First-principles data

GaS (gallium sulfide) in No. 8 by rVV10 => volume per atom 22.3 A^3/atom; vs experiment: GaS (P63/mmc): volume = 21.57 Å³/atom (diffraction)
intermetallic CaAgNi4 in No. 119 by SevenNet-0 (machine-learned potential) => volume per atom 14.3 A^3/atom
Ti2RuNiSb2 (titanium ruthenium nickel antimonide) in No. 122 by SevenNet-l3i5 (machine-learned potential) => volume per atom 18.4 A^3/atom
intermetallic Fe2Pt3 in No. 43 by r²SCAN => volume per atom 14.5 A^3/atom
LaCo2B2 (lanthanum cobalt boride) in No. 139 by DFT-LDA => volume per atom 12.6 A^3/atom
LaAlOSe2 in No. 12 by r²SCAN => volume per atom 19.1 A^3/atom
Ce4Pd8CuPtGa6 in No. 121 by GGA-PBEsol => volume per atom 18.1 A^3/atom
intermetallic Sr3Cu2AgZn3 in No. 190 by PET-OMat-S (machine-learned potential) => volume per atom 23.7 A^3/atom
AuGaS2 in Ibam by HSE06+D3 => volume per atom 22.2 A^3/atom
InGaTe3 (indium gallium telluride) in No. 9 by r²SCAN => volume per atom 34.6 A^3/atom
Ba3SrAu2O in Immm by MACE-MPA-0 (machine-learned potential) => volume per atom 33.3 A^3/atom
Cs4BeP2 (cesium beryllium phosphide) in No. 166 by MS2 => volume per atom 40.5 A^3/atom
Mn2NiAs in F-43m by GGA-PBEsol => volume per atom 11.6 A^3/atom
intermetallic Rh3Cu3Ag in No. 63 by MACE-MPA-0 (machine-learned potential) => volume per atom 13.9 A^3/atom
YSn in P21/m by GGA-PBEsol => volume per atom 26.6 A^3/atom
CdZnSe2 in Pmn21 by r²SCAN => volume per atom 25.6 A^3/atom
Ba3SeTe2 in P-3m1 by GGA-PBEsol => volume per atom 39.6 A^3/atom
Mg6Se4TeS in No. 8 by r²SCAN => volume per atom 26.7 A^3/atom
AuHS in No. 39 by r2SCAN+D3(BJ) => volume per atom 17.9 A^3/atom
intermetallic CaAu4Cd2 in No. 139 by GGA-PBEsol => volume per atom 19.7 A^3/atom
intermetallic Sr2La6Li3Mg in No. 107 by GGA-PBEsol => volume per atom 32.9 A^3/atom
Ta2NbGe2 (tantalum niobium germanide) in No. 127 by GGA-PBEsol => volume per atom 16.4 A^3/atom
KI2 (potassium iodide) in No. 12 by MACE-MPA-0 (machine-learned potential) => volume per atom 54.4 A^3/atom
CoIrPt4Al8 in C2/m by MACE-MPA-0 (machine-learned potential) => volume per atom 15.2 A^3/atom